Calculated properties

InAl5As3P3 (P3m1) by PBEsol+D3(BJ) → average volume per atom 21.9 A^3/atom
RuCu<sub>3</sub>Al<sub>4</sub> (P4/mmm, #123) by MACE-MPA-0 (machine-learned potential) → single-crystal elastic constant C44 87.87 GPa, Poisson's ratio (Hill) 0.347, polycrystalline longitudinal sound velocity 5.834 km s⁻¹, transverse sound velocity v<sub>t</sub> of the polycrystalline aggregate 2.821 km s⁻¹, elastic-constant Debye temperature T<sub>D</sub> 399.6 K
HfMn<sub>2</sub>Zn<sub>3</sub> (P4/mmm, #123) by r2SCAN+SOC (remark: not the ground state) → magnetization M 1.23 μB/atom
IrCu<sub>2</sub>Al<sub>4</sub> (Cmmm, #65), under an applied pressure of 4.5 GPa by DFT-PBEsol → average volume per atom 13.9 A^3/atom
H<sub>4</sub>CdO<sub>2</sub>F<sub>2</sub> (C2/m, #12) by PBE0-1/3 → calculated band-gap energy 7.54 eV
MnPt<sub>2</sub>Co<sub>3</sub> (C2/m, #12), +0.75% strain applied along the [010] axis by DFT-HSE06 (remark: doubtful: the cell isn't fully relaxed) → density of electronic states g(E) within roughly 0.2 eV on either side of the Fermi level 0.297 states/eV per atom, degree of spin polarisation around E<sub>F</sub> -33.22 %, maximum site-projected spin moment 4.163 Bohr magnetons, energy difference ΔE with respect to the unstrained lattice 7.240 meV per atom, applied uniaxial stress (σ > 0 for tension) -1.409 GPa
HfV2C2 (R-3m) by optB88-vdW (remark: doubtful: it includes the strain energy of another functional's geometry) → enthalpy of formation -0.64 eV per atom
Sn<sub>3</sub>S<sub>2</sub>Se<sub>2</sub>Te<sub>2</sub> (P3m1, #156), at the lattice parameters of Pt<sub>3</sub>S<sub>2</sub>Se<sub>2</sub>Te<sub>2</sub> by r2SCAN+D3(BJ) → density of electronic states g(E) within roughly 0.2 eV on either side of the Fermi level 0.236 states/eV per atom
tantalum trisulfide (TaS<sub>3</sub>) (P2<sub>1</sub>/m, #11) by rVV10 (remark: doubtful: a missing or small moment may come from starting with too little spin, or none) → calculated band-gap energy 0.00 eV [experiment: TaS3 (orthorhombic, C2221): band gap 0.14 eV (Peierls gap 2Δ of the charge-density-wave state)]
Ti<sub>5</sub>W<sub>3</sub>C<sub>2</sub>N<sub>2</sub> (C2, #5) by AM05 (remark: doubtful: it includes the strain energy of another functional's geometry) → enthalpy of formation -0.80 eV per atom
Bi<sub>2</sub>Sb<sub>2</sub>Se<sub>3</sub> (R-3m, #166) by PET-OMAD-S+D3(BJ) (machine-learned potential) → G<sub>H</sub> 19.53 GPa, Hill Young's modulus E<sub>H</sub> 51.28 GPa, single-crystal elastic constant C11 73.52 GPa, single-crystal elastic constant C12 27.48 GPa, single-crystal elastic constant C13 38.95 GPa, single-crystal elastic constant C33 54.05 GPa
Ag<sub>2</sub>AlGaS<sub>4</sub> (I-42m, #121) by CAM-B3LYP → calculated band-gap energy 5.01 eV
Ta2PtNiCu2Al2 (P-4m2) by rVV10 → calculated band-gap energy 0.00 eV
wurtzite MgS (P63mc), started as wurtzite by DD-r2SCANH → calculated band-gap energy 5.70 eV
Ba2SrRuSe6 (I4/m) by MACE-MPA-0 (machine-learned potential) (remark: without LO-TO splitting) → highest-frequency Γ mode without LO–TO splitting 182 cm⁻¹
AuAg<sub>3</sub> (Pmm2, #25) by AM05 → average volume per atom 17.0 A^3/atom
C<sub>10</sub>H<sub>7</sub>F<sub>2</sub>N<sub>3</sub>O (P-1, #2), under an applied pressure of 0.5 GPa by HSE06+D3 → average volume per atom 9.8 A^3/atom [experiment: C10H7F2N3O (P-1) at ambient pressure: volume 10.66 Å³/atom (294 K, diffraction)]
hexagonal close-packed zinc by WC → density of electronic states g(E) within roughly 0.2 eV on either side of the Fermi level 0.182 states/eV per atom, average electron speed at the Fermi level 14.59 10⁵ m/s
TiCu<sub>5</sub> (F-43m, #216) by EAM (force field) → bulk modulus B 107 GPa
GeSi<sub>13</sub> (Cm, #8) by DFT (LDA) (remark: doubtful) → CBM effective mass 0.26 m_e
TiAu3 (Pm-3m) by DFT-r2SCAN → bulk modulus B 142 GPa
Li<sub>2</sub>TiCl<sub>6</sub> (P-31m, #162), at the lattice parameters of Li<sub>2</sub>TiBr<sub>6</sub> by CAM-B3LYP → calculated band-gap energy 6.68 eV
La<sub>2</sub>GaAl<sub>2</sub>Sn (P-6m2, #187) by DFT-PBEsol → density of electronic states g(E) within roughly 0.2 eV on either side of the Fermi level 0.433 states/eV per atom
TaWS<sub>5</sub> (C2/c, #15), under an applied pressure of 1.5 GPa by mBEEF → average volume per atom 21.0 A^3/atom
CaAg<sub>2</sub>Ga<sub>3</sub> (P6/mmm, #191) by DFT-r2SCAN → calculated band-gap energy 0.00 eV
Sr<sub>2</sub>Ir (I4/mcm, #140) by HSE12s+SOC → density of electronic states g(E) within roughly 0.2 eV on either side of the Fermi level 0.492 states/eV per atom, ΔE (vs. Fm-3m phase) -35.99 meV per atom
Sn<sub>3</sub>As<sub>4</sub> (P-43m, #215), under an applied pressure of 1 GPa by DFT-r2SCAN → average volume per atom 27.5 A^3/atom
FePt2Zn (P4/mmm), +1.2% biaxial strain in the (001) plane by SOGGA → average volume per atom 13.7 A^3/atom
FeSi5 (I4/mcm), on the lattice of FeGa5 by DFT-PBEsol → magnetization M 0.20 μB/atom
PtPd<sub>2</sub>Cu<sub>9</sub> (P4/mmm, #123), -3% [100] uniaxial strain, lateral dimensions fixed by DFT-r2SCAN (remark: doubtful) → energy difference ΔE with respect to the unstrained lattice 8.348 meV per atom
cadmium oxide (CdO) (P3<sub>2</sub>21, #154), at the lattice parameters of HgO by rev-vdW-DF2 → density of electronic states g(E) within roughly 0.4 eV on either side of the Fermi level 0.223 states/eV per atom, Poisson's ratio (Hill) 0.298
Au<sub>2</sub>AgSn<sub>4</sub> (R-3m, #166), under an applied pressure of 4.5 GPa by DFT-PBEsol → average volume per atom 22.3 A^3/atom